[r2SCAN] Hf26N35 (No. 12) (remark: the magnetic order is undecided): max. atomic moment = 0.17 μB, magnetization = 0.01 T, modulus of the electron spin polarization P(E_F) = 36 %, energy by which FM order is favored over the best competing order = 0.0 meV per magnetic atom
[r2SCAN+U] ordered RbFeSn0.5Si2.5O8 (No. 1): max. atomic moment = 3.84 μB, magnetization = 0.00 T, energy by which FM order is favored over the best competing order = -4.7 meV per magnetic atom
[r2SCAN] Ba3Cu2O5 (No. 71): max. atomic moment = 0.44 μB, magnetization = 0.00 T, energy by which FM order is favored over the best competing order = -70 meV per magnetic atom
[r2SCAN] La5Ni2Si3 (No. 176) (remark: the magnetic order is undecided): max. atomic moment = 0.22 μB, magnetization = 0.07 T, modulus of the electron spin polarization P(E_F) = 31 %
[r2SCAN+rVV10] CsTi9AlSn2Sb4 (No. 187) (remark: the magnetic order is undecided): max. atomic moment = 0.48 μB, magnetization = 0.01 T, modulus of the electron spin polarization P(E_F) = 17 %
[r2SCAN] V8Ru3Pd (No. 123): max. atomic moment = 0.87 μB, magnetization = 0.19 T, modulus of the electron spin polarization P(E_F) = 13 %
[r2SCAN] NiBO3 (No. 63): max. atomic moment = 1.07 μB, magnetization = 0.27 T, modulus of the electron spin polarization P(E_F) = 99 %, energy by which FM order is favored over the best competing order = 33 meV per magnetic atom
[r2SCAN+U+rVV10] LaCuO3 (Pm-3m): max. atomic moment = 0.78 μB, magnetization = 0.00 T, energy by which FM order is favored over the best competing order = -138 meV per magnetic atom
[r2SCAN+U] CoMnO2 (I-42d): max. atomic moment = 3.99 μB, magnetization = 0.47 T, energy by which FM order is favored over the best competing order = -151 meV per magnetic atom
[r2SCAN] GdRu15RhGe15 (R3) (remark: the magnetic order is undecided): max. atomic moment = 6.98 μB, magnetization = 0.18 T, energy by which FM order is favored over the best competing order = 2 meV per magnetic atom
[r2SCAN] MnO (No. 119): max. atomic moment = 3.86 μB, magnetization = 0.00 T, energy by which FM order is favored over the best competing order = -277 meV per magnetic atom; vs lab value: MnO (rocksalt with rhombohedral distortion below the Neel temperature, Fm-3m): ordered moment 4.892 μB (for Mn)
[r2SCAN] AlRuO4 (No. 109): max. atomic moment = 1.41 μB, magnetization = 0.00 T, energy by which FM order is favored over the best competing order = -154.1 meV per magnetic atom